Calculations on Ba4SrTe5 (I4/mmm) with r²SCAN yield a calculated band gap of 1.99 eV.
Calculations on Lu5YO9 (P31m) with r²SCAN yield a calculated band gap of 4.64 eV.
Calculations on YMoO3 (Pnma) (+2.4% uniaxial strain along [001], other dimensions held) with PBEsol+DMFT (remark: not the ground state) yield a calculated band gap of 1.19 eV.
With HISS, we obtain for SrAlGaPo4 (I222) a calculated band gap of 1.07 eV.
Calculations on Ba4Zr3PbO12 (Im-3m) with GW (G0W0 from HSE06) yield a calculated band gap of 4.20 eV.
With HSE, we obtain for LiAuH2 (R-3m) a calculated band gap of 1.02 eV.
With DFT-LDA, we obtain for CoMnO3 (R-3) a calculated band gap of 0.00 eV.
With HSE, we obtain for Ta2ZrTiSi2 (C2/m) a calculated band gap of 0.00 eV.
Calculations on CaN6 (Fddd) with GGA-PBEsol yield a calculated band gap of 3.43 eV.
With HSE, we obtain for TaNi6Cd (P4/mmm) (on the lattice of TaNi6In) a calculated band gap of 0.00 eV.
With HSE12, we obtain for elpasolite Cs2NaYF6 (Fm-3m) a calculated band gap of 9.73 eV.
Calculations on BaSbO3 (C2/m) (on the lattice of BaBiO3) with HSE yield a calculated band gap of 1.61 eV. Experimentally, unstrained BaSbO3 (breathing-distorted cubic perovskite, Fm-3m) has a smallest direct gap of 2.54 eV (powder, 300 K, diffuse reflectance spectroscopy).
Calculations on AcCuOTe (P4/nmm) (+2% biaxial strain in the (001) plane) with GGA-PBEsol yield a calculated band gap of 0.90 eV.
With optPBE-vdW, we obtain for ZnPbF6 (R-3) a calculated band gap of 1.91 eV.
Calculations on Ba2LaNbO6 (I4/m) with HSE yield a calculated band gap of 4.60 eV.
Calculations on KSr2O6I (R-3) with PBEsol+D3(BJ) yield a calculated band gap of 2.96 eV.